{"compound": "CaCdO2", "space_group": "P4/mmm", "experiment": "Cd0.5Ca0.5O (alloy, Fm-3m): optical gap = 2.83 eV", "method": "HSE", "computed lowest direct bandgap [eV]": 2.79, "computed E_gap with SO coupling [eV]": 1.78, "density [g cm⁻³]": 5.73, "E_hull (compound itself excluded from the hull) [meV per atom]": 1}